At the r²SCAN+U level, La2Gd2Cu2TiO10 (space group P21/c) shows a mean atomic volume of 13 Å³/atom.

At the DFT (r2SCAN) level, MnNi2Pt (space group P4/mmm) shows a mean atomic volume of 13 Å³/atom.

At the r²SCAN+rVV10 level, Cs3VTe3S (space group Pnma) shows a mean atomic volume of 41 Å³/atom.

At the DFT (r2SCAN) level, LiN3 (space group Pa-3) shows a mean atomic volume of 11 Å³/atom.

According to DFT (r2SCAN), Ba2Pt2Ag (space group Immm) has a mean atomic volume of 26 Å³/atom.

According to DFT (r2SCAN), Ba2Pd3O8 (space group R-3m) has a mean atomic volume of 15 Å³/atom.

According to DFT (r2SCAN), β-YF3 has a mean atomic volume of 12 Å³/atom. Experiment gives YF3 (Pnma) a volume of 11.95 Å³/atom (diffraction).

According to r²SCAN+D4, Pt2SbTe2 (space group P63/mmc) has a mean atomic volume of 23 Å³/atom.

At the r²SCAN+U level, FeAl(BO3)2 (space group R-3) shows a mean atomic volume of 8 Å³/atom.

According to rev-vdW-DF2, GaI (space group Cmcm) has a mean atomic volume of 32 Å³/atom.

At the r²SCAN+rVV10 level, GeS (space group R-3m) shows a mean atomic volume of 21 Å³/atom. As measured, GeS (Pnma) has a volume of 20.48 Å³/atom (diffraction).

According to DFT (r2SCAN), Pt2Ag4Ga (space group I4/mmm) has a mean atomic volume of 16 Å³/atom.

At the DFT (r2SCAN) level, NaLi7Cu4Pb2Sn2 (space group P-42m) shows a mean atomic volume of 16 Å³/atom.

At the r²SCAN+D4 level, (BF3)(SOF2)(CF4)2 (space group P1) shows a mean atomic volume of 14 Å³/atom.

At the DFT (r2SCAN) level, LiMg2Ag (space group Fm-3m) shows a mean atomic volume of 18 Å³/atom.

At the r²SCAN+U level, CaV2O4 (space group P21/c) shows a mean atomic volume of 11 Å³/atom. In the lab, CaV2O4 (Pnma) shows a volume of 10.54 Å³/atom (diffraction).

According to DFT (r2SCAN), Lu2Hf5N8 (space group I4/mmm) has a mean atomic volume of 13 Å³/atom.

At the r²SCAN+rVV10 level, Cs2S2O5 (space group P21/m) shows a mean atomic volume of 20 Å³/atom.

At the r²SCAN+U level, CuPt2O4 (space group I41/a) shows a mean atomic volume of 11 Å³/atom.

According to r²SCAN+rVV10, Mg3VS4 (space group Pm-3m) has a mean atomic volume of 17 Å³/atom.

At the optB86b-vdW level, BiInS2 (space group P63/mmc) shows a mean atomic volume of 26 Å³/atom.

According to hybrid DFT (HSE06), MgAlAsSe (space group Pmm2) has a mean atomic volume of 25 Å³/atom.

At the r²SCAN+rVV10 level, RbSbTe4 (space group P-1) shows a mean atomic volume of 39 Å³/atom.

At the DFT (r2SCAN) level, CoMn5O4 (space group P4mm) shows a mean atomic volume of 11 Å³/atom.